Computed values

With r2SCAN+rVV10, we obtain for cubic perovskite CaFeO3 (space group Pm-3m) a computed energy gap of 0.00 eV.

With DFT (PBEsol), we obtain for LuAuSi (space group P6$_3$mc, No. 186) a bulk modulus K of 118 GPa.

Calculations on HfTiMo6 (space group Cmmm) with DFT-LDA yield a mean density of states in a window of roughly ±0.2 eV centred on E$_F$ of 0.759 states/eV per atom.

Calculations on Th4N4I3Br (space group I4mm) with r2SCAN meta-GGA yield a formation energy per atom of -2.16 eV per atom.

Calculations on TaCo2Ni (space group P4/mmm) with DFT (PBEsol) yield a computed energy gap of 0.00 eV.

Calculations on Zr$_2$TiTe$_2$ (space group Cmcm, No. 63) with r2SCAN+D3(BJ)-ATM yield a cell volume per atom of 24.6 Å³ per atom.

With r2SCAN meta-GGA, we obtain for NbSi (space group Cmcm, No. 63) a theoretical density of 6.559 g cm⁻³, a mean nearest-neighbour distance of 2.502 angstrom, an a-axis length of 3.509 angstrom, a b-axis length of 9.404 angstrom, a lattice parameter c of 3.713 angstrom and a mean distance d$_{avg}$ of the 7 nearest atoms from the Nb site of 2.650 angstrom.

With DFT (PBEsol), we obtain for Li$_3$BiSe$_3$S (space group Cm, No. 8) (remark: doubtful) an ε(0) of 15.2.

Calculations on AgZnGa$_6$ (space group P4/mmm, No. 123) (in the unit cell of MgZnGa$_6$) with r2SCAN+D3(BJ) yield a mean density of states in a window of roughly ±0.2 eV centred on E$_F$ of 0.349 states/eV per atom.

Calculations on GaAl2N3 (space group P-3m1) (+1% uniaxial strain along [11-20]) with DFT-LDA yield a cell volume per atom of 8.5 Å³ per atom.

Calculations on YNbO$_4$ (space group I4$_1$/amd, No. 141) with HSE06 hybrid DFT yield a computed energy gap of 5.64 eV. In the lab, YNbO4 (C2/c) shows an optical gap of 4.4 eV (at an unstated temperature, from Tauc plots of transmittance, on a single crystal).

Calculations on Rh3Sn (space group I4/mmm) (-3% biaxial strain in the (100) plane, other dimensions held) with r2SCAN meta-GGA (remark: without LO-TO splitting) yield a maximum zone-center phonon frequency (no LO-TO splitting) of 258 cm⁻¹.

With r2SCAN-L, we obtain for V$_3$Al (space group P4/mmm, No. 123) (-2.4% equibiaxial strain in (100), other strain components zero) a mean density of states in a window of roughly ±0.2 eV centred on E$_F$ of 0.774 states/eV per atom, an avg. Fermi velocity v$_F$ of 2.653 10⁵ m/s, a strain energy of 20.42 meV per atom and a half-trace of the in-plane stress tensor (compression negative) of -10.01 GPa.

With DFT (PBEsol), we obtain for La$_2$YO$_3$ (space group P-3m1, No. 164) a cell volume per atom of 15.4 Å³ per atom.

With optB86b-vdW, we obtain for LiIrBi$_2$O$_6$ (space group R3, No. 146) (-3.6% equibiaxial strain in (11-20), other strain components zero) a computed energy gap of 0.00 eV.

Calculations on ordered Rb$_{0.5}$K$_{0.5}$ZnP (space group P-3m1, No. 164) with DFT-LDA yield a computed lowest direct bandgap of 0.936 eV.